First-principles data

A (110) slab of CuInSSe (Cc, no. 9) was studied in DFT-r2SCAN, where its depth of the valence band maximum below the vacuum level in semilocal DFT equals 5.17 eV and its semilocal electron affinity χ = E_vac − EC equals 4.89 eV.
A (101) slab of LaOSn (P4/nmm, no. 129) was studied in r2SCAN+rVV10, where its work function φ equals 3.32 eV.
Ba16Hf3Ti12SiO48 (Cm) (no spin) was studied in DFT-HSE06, where its density equals 6.48 g cm⁻³.
Within DFT-r2SCAN, a neutral O vacancy in orthorhombic LaInO3 (Pnma) is found to have a M_tot(with vacancy) − M_tot(pristine) of 0.00 μ_B.
The (10-10) surface of Lu3C2Sb (P63/mmc) was studied in DFT-r2SCAN, where its E_surf equals 1.28 J/m^2.
As measured, Cr3Si (Pm-3n) has a volume of 11.81 Å³/atom (diffraction). A15 Cr3Si was studied in DFT-PBEsol, where its atomic volume equals 11.1 Å3/atom.
A (010) slab of IrMg2O4 (C222_1, no. 20) was studied in DFT-r2SCAN, where its E_vac − E_VBM equals 4.59 eV.
Within DFT-r2SCAN, Ta3C2 (R-3m) is found to have an atomic volume of 12.7 Å3/atom.
Within r2SCAN+rVV10, ordered MgTe0.75Se0.25 (I-42m, no. 121) is found to have an elastic shear modulus of 14 GPa and a Young modulus of 38 GPa.
Within r2SCANh, beta′-Mg9Si5 is found to have a magnetic moment of 0.00 Bohr magnetons per atom.
BiGa2La5 (I4/mcm, no. 140) was studied in r2SCAN+rVV10, where its elongation of the equilibrium crystal shape equals 1, its flatness of the equilibrium crystal habit equals 1.166, its area fraction of the dominant facet family in the Wulff shape equals 20 %, its area-averaged γ of the equilibrium crystal shape (ECS) equals 0.96 J/m^2, its E_form (5 nm NP) equals -0.475 eV atom⁻¹ and its ECS sphericity equals 0.96.
O13Pb4TeTi3 (R3m, no. 160) was studied in r2SCAN+U, where its reaction energy for O2 evolution equals 3.47 eV per molecule and its first-stage gravimetric O2 release capacity equals 1.3 %.